{"compound": "MgCd2ZnS2O2", "space_group": "Pm", "method": "r²SCAN", "formation enthalpy [eV/atom]": -1.38}
{"compound": "SrGeBr6", "space_group": "Fm-3m", "method": "PET-MAD-S 1.6 (machine-learned potential)", "formation enthalpy [eV/atom]": -1.14}
{"compound": "HfIn2Al intermetallic", "space_group": "I-4m2", "method": "GGA-PBEsol", "formation enthalpy [eV/atom]": -0.18}
{"compound": "Lu7InO12", "space_group": "Pm", "method": "GGA-PBEsol", "formation enthalpy [eV/atom]": -3.25}
{"compound": "CaBi2SnO6", "space_group": "R3", "method": "r²SCAN", "formation enthalpy [eV/atom]": -1.85}
{"compound": "HgZnSeTe", "space_group": "P3m1", "method": "LAK", "remark": "doubtful: it includes the strain energy of another functional's geometry", "formation enthalpy [eV/atom]": -0.33}
{"compound": "Hf3C2N", "space_group": "I4/mmm", "method": "SCAN", "remark": "doubtful: it includes the strain energy of another functional's geometry", "formation enthalpy [eV/atom]": -1.46}
{"compound": "WRh intermetallic", "space_group": "Pmma", "method": "SCAN+rVV10", "remark": "doubtful: it includes the strain energy of another functional's geometry", "formation enthalpy [eV/atom]": -0.16}
{"compound": "Pd4SnBi intermetallic", "space_group": "F-43m", "method": "WC", "formation enthalpy [eV/atom]": -0.15}
{"compound": "Ru2CuAl intermetallic", "space_group": "P4/mmm", "method": "LAK", "formation enthalpy [eV/atom]": -0.19}
{"compound": "Cu2Ge", "space_group": "P-62m", "method": "optB88-vdW", "formation enthalpy [eV/atom]": 0.12}
{"compound": "Y4Sb2S3", "space_group": "P-3m1", "method": "r²SCAN+rVV10", "remark": "doubtful: it includes the strain energy of another functional's geometry", "formation enthalpy [eV/atom]": -1.85}
{"compound": "CaLaPt4 intermetallic", "space_group": "F-43m", "method": "MACE-MPA-0 (machine-learned potential)", "formation enthalpy [eV/atom]": -1.04}
{"compound": "CrCu3Te4", "space_group": "P-43m", "method": "GGA-PBEsol", "formation enthalpy [eV/atom]": -0.04}
{"compound": "CsClI6", "space_group": "R-3m", "method": "DFT-LDA", "formation enthalpy [eV/atom]": -0.93}
{"compound": "CoPS", "space_group": "Pmn21", "method": "GGA-PBEsol", "formation enthalpy [eV/atom]": -0.72}
{"compound": "strontium zinc indium silicide SrZn2InSi", "space_group": "I4mm", "method": "LAK", "remark": "doubtful: it includes the strain energy of another functional's geometry", "formation enthalpy [eV/atom]": -0.26}
{"compound": "GeNb3C3Sn", "space_group": "Amm2", "method": "PET-MAD-S 1.6 (machine-learned potential)", "formation enthalpy [eV/atom]": 0.37}
{"compound": "Cd3Zn2Se2Te3", "space_group": "R3m", "method": "HSE", "formation enthalpy [eV/atom]": -0.67}
{"compound": "tin silicide SnSi3", "space_group": "Pmn2_1", "method": "vdW-DF3-opt2", "formation enthalpy [eV/atom]": 0.12}
{"compound": "strontium gallium aluminum sulfide SrGaAlS4", "space_group": "P4/nbm", "method": "PET-MAD-S 1.6 (machine-learned potential)", "formation enthalpy [eV/atom]": -1.55}
{"compound": "MnP-type IrSi", "space_group": "Pnma", "method": "r²SCAN", "formation enthalpy [eV/atom]": -0.74, "experiment": "formation enthalpy = -128.8 kJ/mol (powder, high-temperature direct synthesis calorimetry)"}
{"compound": "CuRh2Pt intermetallic", "space_group": "I4/mmm", "method": "DFT-LDA", "remark": "doubtful: it includes the strain energy of another functional's geometry", "formation enthalpy [eV/atom]": 0.02}
{"compound": "Hg2Cd2Se3Te", "space_group": "Pm", "method": "HSE", "formation enthalpy [eV/atom]": -0.49}